{"compound": "Ag2HgSnS2TeSe", "space_group": "P1, No. 1", "method": "rev-vdW-DF2", "cell volume per atom [Å³ per atom]": 28}
{"compound": "ilmenite-type ZnGeO3", "space_group": "R-3", "system": "-2.4% biaxial strain in the (0001) plane", "method": "PBEsol", "cell volume per atom [Å³ per atom]": 10}
{"compound": "HfNi2Si2", "space_group": "I4/mmm", "method": "BLYP", "cell volume per atom [Å³ per atom]": 14}
{"compound": "intermetallic TiV4W", "space_group": "F-43m, No. 216", "method": "TM", "cell volume per atom [Å³ per atom]": 14}
{"compound": "calcium tin antimonide (CaSn2Sb)", "space_group": "P4/mmm, No. 123", "system": "biaxially strained by -1.5% in the (001) plane", "method": "HSE06", "cell volume per atom [Å³ per atom]": 27}
{"compound": "intermetallic Ti2NbZn3", "space_group": "P4/mmm, No. 123", "method": "PBEsol", "cell volume per atom [Å³ per atom]": 15}
{"compound": "Lu4S4TeSe", "space_group": "C2/m, No. 12", "method": "HISS+SOC", "cell volume per atom [Å³ per atom]": 27}
{"compound": "SnZn3Se2Te2", "space_group": "Amm2", "method": "vdW-DF3-opt1", "cell volume per atom [Å³ per atom]": 27}
{"compound": "BN", "space_group": "P-6m2, No. 187", "system": "+1.5% [0001] uniaxial strain", "method": "rVV10", "cell volume per atom [Å³ per atom]": 9, "expt.": "unstrained BN (F-43m): volume = 5.91 Å³/atom (diffraction)"}
{"compound": "LiBa4AuC2O10", "space_group": "I-42m, No. 121", "method": "PBEsol", "cell volume per atom [Å³ per atom]": 14}
{"compound": "hafnium titanium vanadium nitride (HfTiVN3)", "space_group": "P3m1, No. 156", "system": "biaxially strained by +1.6% in the (0001) plane", "method": "PBEsol", "cell volume per atom [Å³ per atom]": 10}
{"compound": "ordered CdS0.2Te0.8", "space_group": "I-4, No. 82", "method": "PET-OMAD-S (machine-learned potential)", "cell volume per atom [Å³ per atom]": 32}
{"compound": "ordered Sc0.75In0.25N", "space_group": "I4/mmm, No. 139", "system": "pressurized to 6 GPa", "method": "r2SCAN", "cell volume per atom [Å³ per atom]": 11}
{"compound": "Li2PbGeCl6", "space_group": "R3, No. 146", "method": "MACE-MPA-0 (machine-learned potential)", "cell volume per atom [Å³ per atom]": 25}
{"compound": "ordered Sn0.5Ge0.2Si0.3", "space_group": "Imm2, No. 44", "system": "biaxially strained by -1.6% in the (100) plane", "method": "r2SCAN", "cell volume per atom [Å³ per atom]": 27}
{"compound": "C5Si3", "space_group": "Cm, No. 8", "method": "GFN1-xTB (tight binding)", "cell volume per atom [Å³ per atom]": 10}
{"compound": "intermetallic SrTiPt", "space_group": "P4/nmm, No. 129", "method": "HSE06", "cell volume per atom [Å³ per atom]": 25}
{"compound": "SrCa3O4", "space_group": "Pm-3m", "system": "+3% biaxial strain in the (001) plane", "method": "PBEsol+D3(BJ)", "cell volume per atom [Å³ per atom]": 15}
{"compound": "TaIrCuAl", "space_group": "F-43m", "method": "LDA", "cell volume per atom [Å³ per atom]": 14}
{"compound": "Sr4Au4As3P", "space_group": "Imm2, No. 44", "system": "biaxially strained by -1.5% in the (001) plane", "method": "r2SCAN", "cell volume per atom [Å³ per atom]": 26}
{"compound": "intermetallic Sr4Pt", "space_group": "P2/m, No. 10", "method": "HISS", "cell volume per atom [Å³ per atom]": 47}
{"compound": "Cs3TeO4F", "space_group": "P-43m", "system": "+1.5% biaxial strain in the (111) plane", "method": "PBEsol", "cell volume per atom [Å³ per atom]": 26}
{"compound": "hafnium tantalum platinum sulfide (HfTa2Pt2S10)", "space_group": "C2/m, No. 12", "system": "biaxially strained by +1.5% in the (100) plane", "method": "HSE06+D3(BJ)", "cell volume per atom [Å³ per atom]": 19}
{"compound": "Ta2MoIr", "space_group": "P4/mmm", "method": "PET-OMat-S (machine-learned potential)", "cell volume per atom [Å³ per atom]": 17}
{"compound": "intermetallic La2Pt2Mg", "space_group": "C2/m, No. 12", "method": "PBEsol", "cell volume per atom [Å³ per atom]": 23}
{"compound": "lead chloride (PbCl4)", "space_group": "C2/c, No. 15", "system": "pressurized to 4.5 GPa", "method": "r2SCAN+D3(BJ)", "cell volume per atom [Å³ per atom]": 24, "expt.": "PbCl4 (C2/c) at ambient pressure: volume = 30.40 Å³/atom (150 K, diffraction)"}
{"compound": "KNaCuAs", "space_group": "Ama2", "method": "PBEsol", "cell volume per atom [Å³ per atom]": 24}
{"compound": "Ga2Al3N3As2", "space_group": "Imm2, No. 44", "method": "r2SCAN", "cell volume per atom [Å³ per atom]": 15}
{"compound": "hafnium zirconium platinum sulfide (HfZrPtS6)", "space_group": "P3m1, No. 156", "system": "biaxially strained by +1.5% in the (0001) plane", "method": "rVV10", "cell volume per atom [Å³ per atom]": 22}
{"compound": "Si6C3Sn2Ge", "space_group": "Fmm2", "method": "LDA", "cell volume per atom [Å³ per atom]": 17}
{"compound": "Ta8Si3C", "space_group": "P-3m1", "method": "HSE06", "cell volume per atom [Å³ per atom]": 17}
{"compound": "HfTiSi4", "space_group": "C2/m", "method": "PBEsol", "cell volume per atom [Å³ per atom]": 15}